Computed values

TiInF₄ (P4̄3m); DFT (PBE); largest local spin magnetic moment μ_spin: 0.898 μ_B
HfVO4 (P21), spins ferromagnetic; DFT-LDA; largest local spin magnetic moment μ_spin: 0.945 μ_B
MnNaAs (P4/nmm), +6.75% shear, axes [110] and [001]; DFT (PBEsol); largest local spin magnetic moment μ_spin: 3.511 μ_B [lab value: unstrained MnNaAs (P4/nmm): ordered moment = 4.01 μB (powder, for Mn, 14 K, neutron diffraction)]
V₂FeRb₃O₈ (P3̄m1); PBE+U; largest local spin magnetic moment μ_spin: 4.330 μ_B
MnAgO₂ (P6₃/mmc); HSE03; largest local spin magnetic moment μ_spin: 3.592 μ_B
Fe₃O₂F₄ (Pmn2₁); RPBE (remark: not the ground state); largest local spin magnetic moment μ_spin: 4.034 μ_B
MnSc₂S₄ (Fd3̄m), +1.6% strain applied along the [001] axis; PW91; largest local spin magnetic moment μ_spin: 4.194 μ_B [lab value: unstrained MnSc2S4 (cubic spinel, Fd-3m): ordered moment = 5.27 μB (single crystal, for Mn, 1.38 K, single-crystal neutron diffraction refinement)]
Gd₃CSb (Pm3̄m), +6.75% shear, axes [110] and [001]; DFT (PBE); largest local spin magnetic moment μ_spin: 6.843 μ_B; elastic strain energy: 14.08 meV atom⁻¹; shear stress σs: 2.720 GPa
Mn₂YbSb₂ (P3̄m1); DFT (r2SCAN) (remark: 4f moments left out); largest local spin magnetic moment μ_spin: 4.065 μ_B [lab value: ordered moment = 3.6 μB (for Mn, give or take 0.1, by neutron diffraction)]
Lu2Mn21C6 (Fm-3m); DFT (PBE); largest local spin magnetic moment μ_spin: 1.950 μ_B
Ga₂FeTe₄ (P4̄2m); hybrid DFT (HSE06); largest local spin magnetic moment μ_spin: 3.482 μ_B
CuNa₂F₄ (P2₁/c), under biaxial strain of -0.75% in the (100) plane; DFT (PBEsol); largest local spin magnetic moment μ_spin: 0.694 μ_B; elastic strain energy: 0.716 meV atom⁻¹; average of the two in-plane principal stresses (tension taken as positive): -0.674 GPa
HgVLu (Fmm2); DFT (r2SCAN); largest local spin magnetic moment μ_spin: 2.648 μ_B
MnSO₄ (manganous sulfate) (Cmcm); PBE+U; largest local spin magnetic moment μ_spin: 4.563 μ_B [lab value: ordered moment = 4.8 μB (for Mn, 4.2 K, neutron powder diffraction)]
MnHgRbF₆ (Imma); PBE+U; largest local spin magnetic moment μ_spin: 3.830 μ_B
TiNi₄GeO₈ (F4̄3m); DFT (r2SCAN); largest local spin magnetic moment μ_spin: 1.660 μ_B
Fe₂Li₇KO₆ (C2/m); DFT (r2SCAN); largest local spin magnetic moment μ_spin: 3.500 μ_B
MnS (manganous sulfide) (P6₃/mmc); DFT-LDA; largest local spin magnetic moment μ_spin: 3.553 μ_B [lab value: MnS (α, Fm-3m): ordered moment = 5 μB (for Mn, 4.2 K)]
V₂NaO₄ (Fd3̄m); LAK; largest local spin magnetic moment μ_spin: 1.461 μ_B
Sr5Fe2BiO10 (I4/mmm); PBE+U; largest local spin magnetic moment μ_spin: 4.080 μ_B
TaFeSn₂O₆ (Fm3̄m); DFT (PBE) (remark: not the ground state); largest local spin magnetic moment μ_spin: 3.901 μ_B
H₂NiO₂ (C2/m); PBE0; largest local spin magnetic moment μ_spin: 1.740 μ_B [lab value: H2NiO2 (beta, brucite type, P-3m1): ordered moment = 2 μB (powder, for Ni, neutron diffraction)]
HfZr2TiS8 (Pmm2); AM05; largest local spin magnetic moment μ_spin: 0.117 μ_B
HgMnPb₂O₄ (P4/mmm); DFT (PBE); largest local spin magnetic moment μ_spin: 2.559 μ_B
K2Sb2Ni2O7 (P-3m1); DFT (r2SCAN); largest local spin magnetic moment μ_spin: 1.850 μ_B
GaV₃Li₄O₈ (C2/m); DFT (r2SCAN); largest local spin magnetic moment μ_spin: 1.780 μ_B
AlCo₂O₄ (Fd3̄m); AM05; largest local spin magnetic moment μ_spin: 2.791 μ_B
SbMnSe3 (C2/m); DFT (r2SCAN); largest local spin magnetic moment μ_spin: 3.275 μ_B
KCrO₂ (potassium chromite) (R3̄m); DFT (r2SCAN) (remark: not the ground state); largest local spin magnetic moment μ_spin: 2.910 μ_B
MnTiSr₂O₆ (P4/mmm), under biaxial strain of +1.6% in the (001) plane, other dimensions fixed; SCAN (remark: not the ground state); largest local spin magnetic moment μ_spin: 2.645 μ_B
In₅Ir₆Gd₃ (Immm); PBE+U; largest local spin magnetic moment μ_spin: 6.920 μ_B
Co₂CdB₂O₇ (R3c); PBE+U; largest local spin magnetic moment μ_spin: 3.040 μ_B